Calculated properties

| formula | symmetry | case | observed | functional | volume [Å³/atom] |
|---|---|---|---|---|---|
| NaScAs$_{2}$O$_{7}$ | No. 5 | biaxial ε$_{∥}$ = +1%, (001) plane | - | r2SCAN meta-GGA | 13.3 |
| LaCe5IrSe2 | Amm2 | - | - | r2SCAN meta-GGA | 25.0 |
| RhCu | No. 221 | - | - | MS-B86bl | 12.7 |
| Ti$_{2}$SiGeO$_{8}$ | No. 119 | - | - | TPSS | 10.4 |
| Y2Hf2Rh3 | R-3m | - | - | SevenNet-0 (machine-learned potential) | 21.8 |
| CO2 | P42/mnm | - | CO2 (Pa-3): volume 14.82 Å³/atom (150 K, diffraction) | r²SCAN+rVV10 | 13.1 |
| VRu$_{2}$Ga | No. 131 | - | - | DFT (PBEsol) | 13.2 |
| CaFeOS | No. 36 | - | CaFeOS (P63mc): volume 17.29 Å³/atom (293 K, diffraction) | DFT (PBEsol) | 15.9 |
| PtCo$_{2}$NiGe$_{4}$ | No. 6 | - | - | DFT (PBEsol) | 13.7 |
| CeN | Fm-3m | - | volume 15.73 Å³/atom (diffraction) | LAK | 16.6 |
| MgHg$_{3}$S$_{2}$Se$_{2}$ | No. 160 | biaxial ε$_{∥}$ = -2%, (0001) plane | - | MACE-MPA-0 (machine-learned potential) | 27.3 |
| Ba$_{2}$LaTaO$_{6}$ | No. 12 | -0.5% uniaxial strain parallel to [100] | - | r2SCAN meta-GGA | 16.2 |
| NbMo$_{2}$Se$_{4}$Te$_{2}$ | No. 187 | - | - | rev-vdW-DF2 | 23.0 |
| NbPt | No. 221 | - | - | WC | 16.6 |
| cadmium silicon arsenide | No. 31 | - | - | PET-OMat-S (machine-learned potential) | 25.3 |
| SiHBr3 | P63 | - | - | rVV10 | 28.6 |
| Ga7NP3As3 | R3m | at 1.5 GPa | - | DFT (PBEsol) | 19.6 |
| pyrite platinum pernitride | - | - | - | DFT-LDA | 9.1 |
| Cs$_{2}$TaBr$_{6}$ | No. 225 | - | - | HSE06 hybrid DFT | 36.9 |
| V2Sn3S2Se8 | P3m1 | - | - | r²SCAN+rVV10 | 23.5 |
| Ba$_{2}$ScAuS$_{6}$ | No. 225 | - | - | DFT (PBEsol) | 23.1 |
| Hf$_{3}$Pd | No. 223 | - | - | DFT-LDA | 18.7 |
| Rb$_{2}$FeF$_{5}$ | No. 123 | - | Rb2FeF5 (Pnma): volume 16.48 Å³/atom (diffraction) | HSE06 hybrid DFT | 19.7 |
| Hf2Zr2RuRh3 | Pm | Amm2 order with 40% unlike pairs | - | r2SCAN meta-GGA | 17.7 |
| LiY$_{2}$Cu$_{2}$ | No. 127 | at 4 GPa | - | r²SCAN+rVV10 | 19.8 |
| Hf$_{3}$Pt$_{5}$ | No. 55 | - | - | BLYP | 18.6 |
| Al$_{4}$Ni$_{3}$Ag | No. 115 | +1.6% uniaxial strain parallel to [001] | - | EAM (force field) | 14.9 |
| NiAs-type BeTe | P63/mmc | at 10 GPa | - | WC | 16.9 |
| tantalum | No. 66 | - | Ta (P-421m): volume 18.41 Å³/atom (diffraction) | OFR2 | 18.2 |
| Ti$_{3}$W$_{5}$ | No. 229 | - | - | HSE03+SOC | 15.8 |
| Hf$_{3}$Zr$_{2}$TiAu$_{6}$ | No. 35 | - | - | HSE06 hybrid DFT | 19.1 |
| Mg5HgS4Se2 | P3m1 | - | - | WC | 24.7 |